crystal  space group  case  functional  result  observed
PdPbBr6  R-3m  -  GW (G₀W₀@r²SCAN)  computed direct gap Eg,dir 1.790 eV  -
tetragonal Cs2TiBr5I  I4mm, No. 107  (110) in-plane biaxial strain of +1%, no out-of-plane cell relaxation  r²SCANh+SOC  computed direct gap Eg,dir 1.935 eV; E_strain 0.539 meV/atom; avg. in-plane stress (+ = tension) 0.227 GPa  -
rhombohedral Ca2BiBr  R-3m, No. 166  uniaxial [0001] strain of +2%, laterally clamped  r²SCAN+SOC  computed direct gap Eg,dir 0.558 eV  -
delafossite ScCuO2  R-3m, No. 166  -  DD-PBE0  computed direct gap Eg,dir 3.655 eV  optical gap 3.88 eV (3-layer polytype, powder, UV-vis absorption spectra)
Zn5S2SeTe2  R3m  +0.5% uniaxial strain along [1-100]  HSE06 hybrid DFT  computed direct gap Eg,dir 1.275 eV; E_strain 0.142 meV/atom; σ (uniaxial, tension positive) 0.377 GPa  -
CsYBiH  P3m1  on the lattice of CsInBiH  SCAN0  computed direct gap Eg,dir 3.146 eV  -
monoclinic GaSe  C2/m, No. 12  same cell size and shape as GaTe  r²SCAN+D3(BJ)  computed direct gap Eg,dir 1.007 eV  unstrained GaSe (phase not stated): smallest direct gap 2.11 eV (77 K, at zone centre, electroreflectance)
monoclinic HgZn3S2Se2  Pm, No. 6  -  HISS  computed direct gap Eg,dir 2.315 eV  -
rhombohedral YLuO3  R32, No. 155  -  HSE06 hybrid DFT  computed direct gap Eg,dir 6.037 eV  -
tetragonal KBaSeCl  P4/mmm, No. 123  -  DFT-LDA  computed direct gap Eg,dir 1.986 eV  -
ScAlCO  P63mc  -  mTASK  computed direct gap Eg,dir 3.414 eV  -
trigonal AlBN2  P3m1, No. 156  -  DD-r²SCANH  computed direct gap Eg,dir 7.272 eV  -